Sm2LaRb3S6 [C2/m, No. 12]
functional: r2SCAN+rVV10
mean atomic volume: 28.9 A^3/atom

Au7AgCu4 [P-1, No. 2]
functional: r2SCAN
mean atomic volume: 15.7 A^3/atom

La4NS3 [Cmmm]
functional: r2SCAN
mean atomic volume: 23.8 A^3/atom

Ca4SiSb [P4/mmm, No. 123]
functional: r2SCAN
mean atomic volume: 31.9 A^3/atom

Y4GeAsTe2 [P2/m, No. 10]
functional: r2SCAN+rVV10
mean atomic volume: 27.0 A^3/atom

K2TlVSe4 [I-42m]
functional: r2SCAN+rVV10
mean atomic volume: 29.5 A^3/atom

Mn2Ti3WP6O24 [R3, No. 146]
functional: r2SCAN+U
mean atomic volume: 12.6 A^3/atom

C6H5IO [P21/c]
functional: r2SCAN+rVV10
mean atomic volume: 11.2 A^3/atom
lab value: volume 11.74 Å³/atom (300 K, diffraction)